First-principles data

- chalcopyrite cadmium germanium arsenide (I-42d, no. 122): HSE06 calculated smallest direct gap 0.46 eV; vs experiment: band gap = 0.53 eV
- Ru₂Si₂U (I4/mmm, no. 139): B3LYP V/N 17.2 Å^3/atom; vs experiment: volume = 16.40 Å³/atom (diffraction)
- α-calcium tetraborate: RPBE lattice parameter a 8.084 Å, lattice constant b 10.015 Å, cell parameter along the c axis 14.749 Å, lattice angle β 120.17 deg
- iridarsenite (iridium diarsenide) (P2₁/c, no. 14): HSE06+D3 lattice parameter a 5.977 Å, lattice constant b 6.012 Å, cell parameter along the c axis 6.093 Å, lattice angle β 113.27 deg; vs experiment: a = 6.055, b = 6.072, c = 6.159 Å (powder, on the paper's own axes)
- MnAl2O4 spinel (Fd-3m): vdW-DF2 aggregate shear modulus 76.9 GPa, Young's modulus of a randomly oriented polycrystal 201 GPa, Poisson's ratio of a randomly oriented polycrystal 0.304, elastic modulus C11 244 GPa, elastic modulus C12 134 GPa, elastic modulus C13 134 GPa; vs experiment: shear modulus = 88.7 GPa (single crystal, Brillouin scattering), C11 = 271.3 GPa (single crystal, Brillouin scattering), C12 = 164.8 GPa (single crystal, Brillouin scattering)
- spinel mercury chromium sulfide: optB86b-vdW spin moment of chromium 2.70 μ_B; vs experiment: ordered moment = 2.71 μB (for Cr, 4.2 K)
- tetragonal TlS (I4/mcm): HSE06 calculated energy gap 1.53 eV; vs experiment: band gap = 0.9 eV
- dysprosium vanadate (I4₁/amd, no. 141): PBE lattice parameter a 7.193 Å, cell parameter along the c axis 6.307 Å; vs experiment: a = 7.12, c = 6.29 Å (powder XRD)
- LiGaO2 (Pna21): RPBE bulk modulus B0 78 GPa
- marcasite iron ditelluride: revTPSS spin moment of iron 0.00 μ_B
- TiP-type molybdenum monocarbide: HSEsol elastic modulus C33 537 GPa, elastic modulus C44 155 GPa, elastic modulus C66 208 GPa
- rhenium trichloride (R-3m, no. 166): r2SCAN formation energy from the elements -0.88 eV atom⁻¹; vs experiment: formation enthalpy = -264 kJ/mol (298 K)
- C12A7 (I-4, no. 82): r²SCAN+D3 maximum Gamma-point phonon wavenumber with the LO-TO correction 943 cm-1
- orthorhombic chromium monoboride: HSEsol spin moment of chromium 1.15 μ_B
- sulvanite-type copper niobium selenide: r²SCAN-L V/N 22.9 Å^3/atom
- cerium hexaboride (Pm-3m, no. 221): PBEsol formation energy from the elements -0.50 eV atom⁻¹; vs experiment: formation enthalpy = -351.6 kJ/mol (298 K)
- 1T-zirconium diselenide (P-3m1, no. 164): MS2 lattice parameter a 3.783 Å, cell parameter along the c axis 6.467 Å; vs experiment: a = 3.77, c = 6.14 Å (CdI2 type)
- CeRhAs (Pnma): LDA lattice parameter a 7.295 Å, lattice constant b 4.310 Å, cell parameter along the c axis 7.195 Å; vs experiment: a = 7.535, b = 4.308, c = 7.365 Å (on the paper's own axes)
- rock-salt barium oxide: revPBE+D3 (remark: without LO-TO splitting) maximum zone-center phonon frequency (no LO-TO splitting) 88 cm-1; vs experiment: highest zone-centre phonon = 146 cm⁻¹ (infrared TO mode)
- 3C-aluminum nitride: RPBE formation energy from the elements -1.19 eV atom⁻¹; vs experiment: AlN (hexagonal, P63mc): formation enthalpy = -318 kJ/mol (298.15 K)
- manganese phosphorus triselenide (R-3, no. 148): r²SCAN+D4 lattice parameter a 6.356 Å, cell parameter along the c axis 20.201 Å; vs experiment: a = 6.387, c = 19.996 Å (rhombohedral layered van der Waals, hexagonal setting, diffraction)
- fluorite-type strontium chloride (Fm-3m, no. 225): vdW-DF-cx formation energy from the elements -2.70 eV atom⁻¹; vs experiment: formation enthalpy = -833.85 kJ/mol, or -2.8808 eV/atom (298.15 K)
- Ba₃GeS₅ (Pnma, no. 62): vdW-DF3-opt2 lattice parameter a 11.930 Å, lattice constant b 9.551 Å, cell parameter along the c axis 8.565 Å; vs experiment: a = 12.053, b = 9.55, c = 8.598 Å (296 K, diffraction, on the paper's own axes)
- lithium copper vanadate (Imma, no. 74): r²SCAN0 formation energy from the elements -2.12 eV atom⁻¹